Computed values

Formula; Symmetry; System; observed; Functional; Result
C5H6N2Se4; P-1, No. 2; at 6 gigapascals; -; r2SCAN+D3(BJ); "density 3.769 g/cm³; mean distance to the nearest neighbour 1.299 Å; mean distance from the Se site to its first shell of neighbours 1.782 Å"
Pd2SbSc; Immm, No. 71; -; -; r2SCAN; "density 8.907 g/cm³; mean distance to the nearest neighbour 2.873 Å; lattice constant a 4.317 Å; lattice constant b 4.322 Å; lattice constant c 7.585 Å; shortest distance from Pd to another atom 2.873 Å"
AsTi2; Pnma, No. 62; -; -; r2SCAN; "density 5.913 g/cm³; mean distance to the nearest neighbour 2.571 Å; lattice constant a 6.628 Å; lattice constant b 3.523 Å; lattice constant c 8.210 Å; mean distance from the As site to its 9 nearest neighbours 2.653 Å"
AsCu3S4; P-43m, No. 215; -1.6% isotropic strain within the (001) plane; unstrained AsCu3S4 (enargite, Pmn21): density = 4.47 g/cm³; r2SCAN; "density 4.555 g/cm³; mean distance to the nearest neighbour 2.262 Å; shortest distance from As to its first shell of neighbours 2.288 Å; longest distance from As to its first shell of neighbours 2.288 Å; strain normal to the (001) plane 1.981 %"
C; Fd-3m; -; density = 3.52 g/cm³ (diamond, natural), a = 3.57 Å (diamond); r2SCAN; "density 3.527 g/cm³; mean distance to the nearest neighbour 1.543 Å; lattice constant a 3.563 Å; shortest distance from C to another atom 1.543 Å"
BaMg2AsBi; Cm; Cm order with 61% unlike pairs; -; HSE06; "density 5.133 g/cm³; mean distance to the nearest neighbour 2.888 Å; lattice constant a 8.091 Å; lattice constant b 14.05 Å; lattice constant c 8.021 Å; β of the conventional cell 90.06 °"
MnPd5; Amm2, No. 38; -; -; PBEsol; "density 11.23 g/cm³; mean distance to the nearest neighbour 2.675 Å; lattice constant a 4.471 Å; lattice constant b 2.793 Å; lattice constant c 13.90 Å; mean distance from the Pd site to its 12 nearest neighbours 2.740 Å"
indium pyrosilicate (In2Si2O7); P2_1/m, No. 11; -; In2Si2O7 (C2/m): density = 5112 kg/m³; r2SCAN; "density 5.090 g/cm³; mean distance to the nearest neighbour 1.713 Å; lattice constant a 4.949 Å; lattice constant b 7.705 Å; lattice constant c 7.232 Å; β of the conventional cell 109.7 °"